When ZrFeBe2 (space group R-3m) (no spin) is calculated with r2SCAN meta-GGA, the elastic shear modulus is 53 GPa and the tensile modulus is 141 GPa.
When the mercury manganese oxide HgMnO3 (space group #167) is calculated with r2SCAN meta-GGA, the elastic shear modulus is 94 GPa and the tensile modulus is 244 GPa.
We ran r2SCAN meta-GGA on the calcium vanadium oxide CaV2O5 (space group #59) and found that its elastic shear modulus is 49 GPa and its tensile modulus is 122 GPa.
We ran r²SCAN+rVV10 on NaHg2O2I (space group #180) and found that its elastic shear modulus is 13 GPa and its tensile modulus is 34 GPa.
We ran r²SCAN+rVV10 on CaPtO2(OH)2 (space group #43) (no spin) and found that its elastic shear modulus is 51 GPa and its tensile modulus is 136 GPa.
When Na3AuS2 (space group R-3c) is calculated with DFT (PBE), the elastic shear modulus is 13.5 GPa and the tensile modulus is 35 GPa.
We ran r2SCAN meta-GGA on the calcium copper germanide CaCu2Ge2 (space group #139) and found that its elastic shear modulus is 46 GPa and its tensile modulus is 117 GPa.
When the neodymium ruthenium phosphide NdRu2P2 (space group #139) is calculated with r2SCAN meta-GGA, the elastic shear modulus is 65 GPa and the tensile modulus is 158 GPa.
When the niobium antimonide Nb7Sb (space group #229) is calculated with DFT (PBE), the elastic shear modulus is 57 GPa and the tensile modulus is 154 GPa.
We ran r²SCAN+U on BaLaMn2O6 (space group Fm-3m) and found that its elastic shear modulus is 106 GPa and its tensile modulus is 265 GPa.
We ran r²SCAN+rVV10 on the indium selenide In4Se3 (space group #58) and found that its elastic shear modulus is 18 GPa and its tensile modulus is 47 GPa. In experiments on it, the Young's modulus is 47 GPa (ultrasonic pulse-echo).
When the Sc-Ni-Ga compound ScNi2Ga (space group #62) is calculated with DFT (PBE), the elastic shear modulus is 29.9 GPa and the tensile modulus is 83 GPa.
When the Zr-Ni-Cu-Al compound Zr3Ni2CuAl3 (space group #189) is calculated with r2SCAN meta-GGA, the elastic shear modulus is 44 GPa and the tensile modulus is 120 GPa.
When Zr4SnB2Te (space group #187) is calculated with r2SCAN meta-GGA, the elastic shear modulus is 79 GPa and the tensile modulus is 193 GPa.
When ThCm2O5 (space group #166) is calculated with r2SCAN meta-GGA, the elastic shear modulus is 62 GPa and the tensile modulus is 164 GPa.
When MgMnP2S6 (space group C2) is calculated with r²SCAN+rVV10, the elastic shear modulus is 20 GPa and the tensile modulus is 49 GPa.